First-principles data

orthorhombic Hg2CrGe2 in Imm2; BLYP; volume: 24.6 Å³/atom
zincblende aluminum antimonide; MACE-MPA-0+D3(BJ) (machine-learned potential); volume: 28.9 Å³/atom; vs measured: volume 28.86 Å³/atom (diffraction)
Ge2Si3 in R-3m, +1.5% biaxial strain in the (11-20) plane; Tersoff (force field); volume: 21.5 Å³/atom
TlAuNSb in R3m, at 3 GPa; PET-OMat-S (machine-learned potential); volume: 22.1 Å³/atom
trigonal ordered Cd0.5Zn0.5S in P3m1, +1% (0001) biaxial strain; Stillinger-Weber (force field); volume: 22.4 Å³/atom
tetragonal Lu2PN in P4/mmm; PET-OMat-S (machine-learned potential); volume: 17.6 Å³/atom
rhombohedral BiSbSe3 in R3m; DFT-PBEsol; volume: 25.6 Å³/atom
orthorhombic CaZn3O4 in Amm2; DFT (r2SCAN); volume: 13.7 Å³/atom
orthorhombic Ni3Cu3Sn2 in Pmm2, under 2 GPa pressure; DFT-PBE; volume: 13.5 Å³/atom
orthorhombic Pb2SnTiO6 in Pmm2; DFT-PBE; volume: 14.9 Å³/atom
cubic aluminum in Fm-3m; DFT-PBEsol; volume: 16.2 Å³/atom; vs measured: volume 16.41 Å³/atom (diffraction)
tetragonal tin(IV) fluoride in I4/mmm; PET-OMAD-S+D3(BJ) (machine-learned potential); volume: 13.1 Å³/atom; vs measured: volume 13.01 Å³/atom (diffraction)
TiSi3Ge4 in P-43m; DFT-PBEsol; volume: 22.4 Å³/atom
cubic Pd3Ru in Pm-3m; DFT-PBE; volume: 14.9 Å³/atom
TiTa3Nb2C3 in Cm, +1% biaxial strain in the (001) plane; DFT (r2SCAN); volume: 14.0 Å³/atom
monoclinic ordered AlW0.5Mo0.5 in C2/m, -1% (001) biaxial strain; DFT (r2SCAN); volume: 14.9 Å³/atom